First-principles data

LuSbO4 (I4_1/a, no. 88) was studied in PBEsol, where its volume equals 12.0 Å³ per atom. LiHfRhSi (F-43m, no. 216) was studied in PBEsol, where its volume equals 14.1 Å³ per atom. Within PBEsol, TiRhCu (C2/c, no. 15) is found to have a volume of 13.6 Å³ per atom. Within TM, MgCd3Te4 (P3m1, no. 156) is found to have a volume of 34.1 Å³ per atom. Al3NSb2 (I-4m2, no. 119) was studied in PET-OMAD-S (machine-learned potential), where its volume equals 20.9 Å³ per atom. Sr9P5N (Cm, no. 8) was studied in HSE06, where its volume equals 30.6 Å³ per atom. AlSiCN (P3m1) (at 2 GPa) was studied in PBEsol, where its volume equals 10.3 Å³ per atom. Within LDA, Zr2MgIn (Pmmm) is found to have a volume of 20.6 Å³ per atom. Within r2SCAN, SiGe (P3m1) is found to have a volume of 21.3 Å³ per atom. PdCu5 (P-62m) was studied in r2SCAN, where its volume equals 12.1 Å³ per atom. Within HSE06, LiIBr2 (P6_3/mmc, no. 194) is found to have a volume of 31.9 Å³ per atom. Within HSE12s, HfTiNi2W2 (Imm2, no. 44) is found to have a volume of 15.3 Å³ per atom. MnGaGe (P4/nmm) (-1.2% biaxial strain in the (100) plane) was studied in PBEsol, where its volume equals 14.3 Å³ per atom. Within MACE-MPA-0 (machine-learned potential), In4PAsSb2 (Cm, no. 8) is found to have a volume of 32.0 Å³ per atom. Ca4AsSe2Cl (I4/mmm, no. 139) was studied in r2SCAN+rVV10, where its volume equals 25.7 Å³ per atom. Xe (Pm-3n, no. 223) was studied in LDA, where its volume equals 53.3 Å³ per atom. Lu2Zn2Al4SiGe (Amm2, no. 38) was studied in optB86b-vdW, where its volume equals 17.9 Å³ per atom. Within rev-vdW-DF2, SrCaBi2O6 (R3, no. 146) ((10-10)-plane biaxial strain: -2.25%) is found to have a volume of 15.5 Å³ per atom. Within r2SCAN, InGaAl3P5 (R3m, no. 160) is found to have a volume of 21.5 Å³ per atom. Cs2ThIBr5 (Cm) was studied in r2SCAN, where its volume equals 41.5 Å³ per atom. Within r2SCAN-L, Ag2InSnSb2 (Cm, no. 8) is found to have a volume of 24.3 Å³ per atom. Within r2SCAN, CdSiP2 (I-42d) is found to have a volume of 21.2 Å³ per atom. Within rVV10, TiMo3S2Se6 (P3m1, no. 156) ((0001)-plane biaxial strain: -1.5%) is found to have a volume of 20.4 Å³ per atom. CaMgRb2I6 (Pm, no. 6) was studied in rVV10, where its volume equals 41.2 Å³ per atom. Ga5Sb2As3 (I-4m2) was studied in PBEsol, where its volume equals 24.9 Å³ per atom. K2InCoO4 (Cm) was studied in r2SCAN, where its volume equals 18.4 Å³ per atom. Within SCAN+rVV10, LiCa4B3N6 (Im-3m) is found to have a volume of 12.6 Å³ per atom. Measurements on it find a volume of 12.86 Å³/atom (diffraction). Within SevenNet-0 (machine-learned potential), YCd2PO6 (R-3, no. 148) is found to have a volume of 11.6 Å³ per atom. Within Stillinger-Weber (force field), CdHg3S4 (R3m, no. 160) (under 0.5 GPa pressure) is found to have a volume of 24.9 Å³ per atom. Ti4Ta4SiGe3 (Amm2, no. 38) ((100)-plane biaxial strain: -2.4%) was studied in PBEsol, where its volume equals 16.0 Å³ per atom. CoGe (Pnma) (-3% biaxial strain in the (010) plane) was studied in PET-OMAD-S (machine-learned potential), where its volume equals 12.6 Å³ per atom. pyrite-type GeN2 was studied in r2SCAN, where its volume equals 8.5 Å³ per atom.